crystal; space group; system; measured; method; remark; result
tetragonal HfPbO₄; I4₁/a; -; -; r²SCAN; -; volume 12 Å³/atom
orthorhombic BaCaBeSb₂; Cmc2₁; biaxial ε_∥ = -1.6%, (100) plane; -; r²SCAN+D3(BJ)-ATM+SOC; -; theoretical band gap 0.2 eV
LaIrGe; P4/nmm; -; -; r²SCAN+rVV10; -; volume 22 Å³/atom
monoclinic Cd₂CuInSe₄; Cm; -; -; SG4; -; formation energy per atom -0.4 eV/atom
rhombohedral Y₆MoO₁₂; R-3; -; -; DD-RSH-CAM+SOC; -; theoretical band gap 4.8 eV
rhombohedral perovskite LaCuO₃; -; -; -; MS2; -; average DOS within approximately ±0.2 eV of the Fermi level 0.258 states/eV per atom
SrSnTeO6; P312; -; -; HSE; -; theoretical lowest direct bandgap 4.726 eV
Ru2IrAg; Pmmm; -; -; r²SCAN; -; ρ(300 K) 20 μΩ-cm
cubic NbOsBi; F-43m; -; -; HSE12; -; lowest zone-center optical phonon frequency (negative if imaginary) 169.6 1/cm
lonsdaleite (C); P63/mmc; -; -; GFN1-xTB (tight binding); -; lowest zone-center optical phonon frequency (negative if imaginary) 522.2 1/cm
trigonal GeBi₄Te₇; P-3m1; uniaxial strain ∥ [11-20]: -2.4%; unstrained GeBi4Te7 (layered, alternating Bi2Te3 quintuple and GeBi2Te4 septuple layers, PbBi4Te7 type, P-3m1): band gap = 0.17 eV (single crystal, 23 K, ARPES); HSE; -; theoretical band gap 0.9 eV
tetragonal In₂AlGaTe₄; I-42m; -; -; r²SCAN; doubtful: the gap is so narrow that the bands may be crossed or inverted; theoretical band gap 0.1 eV
β-PbO; Pbcm; -; -; r²SCAN+rVV10; -; longest center-to-vertex distance in the O coordination polyhedron 2.464 Å
Sc3InN4; P4/mmm; +1.5% uniaxial strain along [001]; -; LDA; -; "strain energy 2.407 meV atom⁻¹; axial stress under uniaxial loading (tensile positive) 4.457 GPa"
trigonal TiNbNi₂Zn₂; P-3m1; at 20 GPa; -; GGA-PBEsol; -; lowest zone-center optical phonon frequency (negative if imaginary) 109.3 1/cm
rhombohedral Zn₃InAlS₆; R3m; -; -; PET-OMat-S+D3(BJ) (machine-learned potential); -; formation energy per atom -0.8 eV/atom
rhombohedral CdZnTe₂; R3m; -; -; vdW-DF2; doubtful: the gap is so narrow that the bands may be crossed or inverted; theoretical band gap 0.1 eV
tetragonal FeSi₂; P4₂/mnm; in the unit cell of FeGe₂; -; r²SCAN; -; lowest zone-center optical phonon frequency (negative if imaginary) 153.9 1/cm
PbHg2Zn2Se5; I-4m2; -; -; mBEEF; -; volume 29 Å³/atom
NaGaGe; P63/mmc; -; -; GGA-PBEsol; -; "stiffness matrix element C33 31.71 GPa; stiffness matrix element C44 10.32 GPa; Hill-averaged Poisson ratio 0.223; longitudinal sound speed in the polycrystalline material 4.119 km/s; transverse elastic wave velocity in the polycrystal 2.460 km/s; Debye characteristic temperature from elastic data 284.6 K"
tetragonal perovskite PbTiO₃; -; biaxial ε_∥ = +1.5%, (110) plane; unstrained PbTiO3 (P4mm): volume = 12.62 Å³/atom (298 K, diffraction); SCAN+rVV10; -; volume 13 Å³/atom
tetragonal Ti₂Pd₂Ni₂InAl; P-4m2; -; -; optB88-vdW; doubtful: it includes the strain energy of another functional's geometry; formation energy per atom -0.5 eV/atom
NiAl3; C2/m; +1% uniaxial strain along [100]; -; PET-OMAD-S (machine-learned potential); -; volume 14 Å³/atom
Si6CSn2Ge3; C2; -; -; GGA-PBEsol; -; "Γ-point frequency of the computational cell's topmost phonon branch 661.6 1/cm; mixing energy relative to Si₆CGe₅ and Si₆CSn₅ in the C2 structure 12.54 meV atom⁻¹"
tetragonal Ti₂Co; I4/mmm; at 8 GPa; -; LDA; -; "average DOS within approximately ±0.2 eV of the Fermi level 0.947 states/eV per atom; avg. Fermi velocity v_F 2.599 10⁵ m/s; highest spin moment of any atom 0.000 Bohr magnetons"
orthorhombic CdHgTe₂; Pmm2; -; -; GGA-PBEsol; without LO-TO splitting; highest optical phonon frequency at Γ 154 1/cm
KNaZn2P2; P-3m1; -; -; SOGGA; doubtful; "mean high-frequency relative permittivity 8.643; zero-frequency electronic refractive index (directional average) 2.940"
SnPtS2TeSe; C2/m; -2.4% uniaxial strain along [010]; -; rVV10; -; "strain energy 3.688 meV atom⁻¹; axial stress under uniaxial loading (tensile positive) -2.041 GPa"
monoclinic AgGa₂Zn₅; C2/m; in the unit cell of AgGa₂Al₅; -; LDA; -; average DOS within approximately ±0.2 eV of the Fermi level 0.304 states/eV per atom
orthorhombic BaSnZnSb₂; Cmc2₁; at 2 GPa; -; PET-OMAD-S (machine-learned potential); -; lowest zone-center optical phonon frequency (negative if imaginary) 45.17 1/cm
hexagonal SrCdOTe; P6₃mc; -; -; GGA-PBEsol; -; "stiffness matrix element C13 31.26 GPa; stiffness matrix element C33 61.90 GPa; stiffness matrix element C44 21.13 GPa; Hill-averaged Poisson ratio 0.308; longitudinal sound speed in the polycrystalline material 3.636 km/s; transverse elastic wave velocity in the polycrystal 1.914 km/s"
rhombohedral CdMg₂S₂Se; R3m; at 8 GPa; -; PET-OMat-S+D3(BJ) (machine-learned potential); -; volume 22 Å³/atom